First-principles data

1. Pb2Sb2O7 (lead antimonate) (Ima2): r²SCAN mean atomic volume 14.1 Å³ per atom [lab value: volume = 13.93 Å³/atom (diffraction)]
2. Lu2Co2Ga10H (I4mm), no spin: r²SCAN mean atomic volume 15.5 Å³ per atom